First-principles data

| Formula | Symmetry | Case | Method | Remark | Result | experimental value |
|---|---|---|---|---|---|---|
| TeO2 | P-421m, No. 113 | - | DFT (PBEsol) | - | ΔEf -1.0 eV atom⁻¹ | TeO2 (P41212): formation enthalpy -77.1 kcal/mol (298 K) |
| CuTiS2 | P63mc | - | isotropic Eliashberg theory in PBEsol | - | isotropic Migdal–Eliashberg critical temperature 4.3 K | - |
| Al(IO3)2F | P4bm | - | r2SCAN meta-GGA | - | net magnetization 0.0 μB per atom | - |
| Ba4Pd3Si5 | P-6m2, No. 187 | - | r2SCAN meta-GGA | - | r.m.s. velocity on the Fermi surface 2.19 10⁵ m/s | - |
| Rb2Pt | Fm-3m, No. 225 | - | r2SCAN meta-GGA | - | ρ_calc 5.01 g/cc; energy above the convex hull of competing phases 123 meV/atom; cohesive energy 2.41 eV atom⁻¹ | - |
| NaOCN | R3m | - | HSE06 hybrid DFT | - | ΔEf -1.0 eV atom⁻¹ | formation enthalpy -405 kJ/mol (298.15 K, critically evaluated thermochemical data) |
| Tl2PdAs2Se6 | P-3 | - | r²SCAN+rVV10 | - | atomic volume 26 Å³/atom | - |
| MnPdAs | P-62m | - | r2SCAN meta-GGA | the magnetic order is undecided | spontaneous magnetization 0.98 T; absolute value of the spin polarization at EF 75 %; energy advantage of parallel spin alignment over the best alternative arrangement 4 meV per magnetic atom | - |
| YAu7 | Fm-3m, No. 225 | no spin | r2SCAN meta-GGA | - | ρ_calc 16.30 g/cc; cohesive energy 3.76 eV atom⁻¹; electronic DOS g(EF) 0.22 per eV per atom | - |
| YCoO3 | Pnma, No. 62 | - | r2SCAN meta-GGA | - | net magnetization 0.0 μB per atom | - |
| CaYAlO4 | I4mm, No. 107 | - | r2SCAN meta-GGA | - | atomic volume 11 Å³/atom | - |
| LaSBr | P21/c, No. 14 | - | derived from perturbation theory for the dielectric response (r²SCAN) | - | partial birefringence nγ − nβ 0.021 | - |
| orthorhombic perovskite LaGaO3 | - | - | r2SCAN meta-GGA | - | DOS effective mass of electrons mde 0.48 m_e; lightest principal electron mass 0.40 m_e; heaviest principal electron mass 0.58 m_e; energy separation to the next conduction band at the CBM 0.58 eV; hole density-of-states effective mass 5.36 m_e; lowest hole effective mass in any crystal direction 1.94 m_e | - |
| LuTeI | Pmmn, No. 59 | - | r²SCAN+rVV10 | without LO-TO splitting | highest Γ-point phonon frequency 153 cm⁻¹ | - |
| γ-LiBO2 | - | gap: G0W0 | the Bethe-Salpeter equation (on r²SCAN's bands, from G0W0's gap) | - | calculated E_opt (lowest bright exciton, QP gap from G0W0) 10.83 eV | - |
| Be2ThTe2Se2 | Cccm, No. 66 | - | r2SCAN meta-GGA | - | ΔEf -1.0 eV atom⁻¹ | - |